Ta2W3Ni (space group R-3m, no. 166) / PBEsol / density of states within about 0.2 eV of the Fermi energy: 1.232 states/eV per atom / G_Hill: 82.86 GPa / Hill-averaged Young's modulus: 224.9 GPa / C11: 413.0 GPa / C12: 223.8 GPa / C13: 167.0 GPa
LaScP2 (space group P4/mmm, no. 123), fixed LaYP2 cell / HSE06 / density of states within about 0.2 eV of the Fermi energy: 0.031 states/eV per atom
CuAlTe2 (copper aluminum ditelluride) (space group R3m, no. 160), +3% [1-100] uniaxial strain / rev-vdW-DF2 / density of states within about 0.2 eV of the Fermi energy: 0.109 states/eV per atom
Ni3Sn (space group P63/mmc) / optPBE-vdW / density of states within about 0.2 eV of the Fermi energy: 0.642 states/eV per atom
Co2HfSi2 (space group I4/mmm, no. 139), biaxially strained by -1% in the (110) plane / HISS / density of states within about 0.2 eV of the Fermi energy: 0.256 states/eV per atom / strain energy per atom: 4.102 meV atom⁻¹ / mean in-plane stress σ∥ (positive = tensile): -5.225 GPa
CuFeSb (space group P4/nmm, no. 129) / r²SCAN-L / density of states within about 0.2 eV of the Fermi energy: 0.430 states/eV per atom / spin polarization around the Fermi energy: -18.77 % / highest spin moment of any atom: 2.575 Bohr magnetons; vs expt.: ordered moment 1.5 μB (for Fe, neutron powder diffraction)
Sc2C (discandium carbide) (space group I41/amd, no. 141) / r²SCAN+D3(BJ)-ATM / density of states within about 0.2 eV of the Fermi energy: 0.462 states/eV per atom
Ga2AlNSb2 (space group Imm2, no. 44) / HSE06 / density of states within about 0.2 eV of the Fermi energy: 0.088 states/eV per atom
Co2NiRu5 (space group I4/mmm, no. 139) / PBEsol / density of states within about 0.2 eV of the Fermi energy: 1.288 states/eV per atom / spin polarization around the Fermi energy: 4.72 % / highest spin moment of any atom: 0.575 Bohr magnetons
Ca3CoC4 (space group C2/m, no. 12) / optB88-vdW / density of states within about 0.2 eV of the Fermi energy: 0.317 states/eV per atom
SrAu2InSn (space group Imm2) / PBEsol+D3 / density of states within about 0.2 eV of the Fermi energy: 0.465 states/eV per atom
In2Ga2NSb3 (space group Cm, no. 8), 3 GPa / HSE06 / density of states within about 0.2 eV of the Fermi energy: 0.049 states/eV per atom
EuAgSn3 (space group I4mm, no. 107) / AM05+U+SOC / density of states within about 0.2 eV of the Fermi energy: 0.302 states/eV per atom / highest spin moment of any atom: 6.752 Bohr magnetons / largest magnitude of the atomic orbital moment μL: 0.015 Bohr magnetons
CaZnAgSi2 (space group I-4m2, no. 119) / MS2 / density of states within about 0.2 eV of the Fermi energy: 0.195 states/eV per atom
Y2PtCd (space group Fm-3m) / PBEsol / density of states within about 0.2 eV of the Fermi energy: 0.551 states/eV per atom / avg. Fermi velocity vF: 4.707 10⁵ m/s / G_Hill: 29.75 GPa / Hill-averaged Young's modulus: 80.54 GPa / C11: 128.4 GPa / C12: 73.38 GPa
Mg6Si2N (space group Fm-3m) / LDA / density of states within about 0.2 eV of the Fermi energy: 0.426 states/eV per atom
Ta2Au (space group I4/mcm, no. 140) / LDA / density of states within about 0.2 eV of the Fermi energy: 0.746 states/eV per atom
LiBaGaBi2 (space group I-4m2, no. 119) / LDA / density of states within about 0.2 eV of the Fermi energy: 0.133 states/eV per atom
MoPdNi2Ge2 (space group P4mm, no. 99) / HSE06 / density of states within about 0.2 eV of the Fermi energy: 0.495 states/eV per atom
Ba2TiS2Te2 (space group I4/mmm, no. 139) / LDA / density of states within about 0.2 eV of the Fermi energy: 0.208 states/eV per atom
MgLa2Ag (space group Fm-3m, no. 225) / r²SCAN+SOC / density of states within about 0.2 eV of the Fermi energy: 1.153 states/eV per atom / avg. Fermi velocity vF: 3.036 10⁵ m/s
Y2AsO2 (space group I4/mmm) / r²SCAN+SOC / density of states within about 0.2 eV of the Fermi energy: 0.151 states/eV per atom
TiAgZnCd (space group P4mm, no. 99) / r2SCAN / density of states within about 0.2 eV of the Fermi energy: 0.655 states/eV per atom / avg. Fermi velocity vF: 4.317 10⁵ m/s / ħω_p (directional average): 4.781 eV / basal-plane Drude plasma energy ħω_p: 5.115 eV / ωp ∥ c: 4.029 eV / product of resistivity and electron mean free path, averaged over directions: 11.04 10⁻¹⁶ Ω m²
HfWPtS6 (space group P3m1, no. 156) / LDA (VWN) / density of states within about 0.2 eV of the Fermi energy: 0.193 states/eV per atom
ScPt2In (space group P63/mmc, no. 194) / TM / density of states within about 0.2 eV of the Fermi energy: 0.596 states/eV per atom
ZrAl2Si (space group I-4m2, no. 119) / PBEsol+SOC / density of states within about 0.2 eV of the Fermi energy: 0.229 states/eV per atom / avg. Fermi velocity vF: 4.050 10⁵ m/s
MgScNi (space group I4mm, no. 107) / LDA / density of states within about 0.2 eV of the Fermi energy: 0.594 states/eV per atom / avg. Fermi velocity vF: 4.344 10⁵ m/s
Ba2CaRuO6 (space group I4/m, no. 87) / PBEsol (remark: not the ground state) / density of states within about 0.2 eV of the Fermi energy: 0.528 states/eV per atom / spin polarization around the Fermi energy: 80.58 % / G_Hill: 40.81 GPa / Hill-averaged Young's modulus: 110.1 GPa / C11: 192.1 GPa / C12: 94.71 GPa
CaAl2Ga4 (space group I4/mmm), on the lattice of CaMg2Ga4 / HSE06 (remark: doubtful: the k-mesh, or the interpolation on it, may be too coarse) / density of states within about 0.2 eV of the Fermi energy: 0.418 states/eV per atom
Ba3AlO (space group Pm-3m, no. 221), fixed Ba3InO cell / rMS-RPBEl / density of states within about 0.2 eV of the Fermi energy: 1.013 states/eV per atom
Bi2Ga2STe5 (space group R3m, no. 160) / r²SCAN+rVV10 / density of states within about 0.2 eV of the Fermi energy: 0.133 states/eV per atom
MnNb (space group Pm-3m, no. 221) / mBEEF / density of states within about 0.2 eV of the Fermi energy: 0.325 states/eV per atom / avg. Fermi velocity vF: 7.268 10⁵ m/s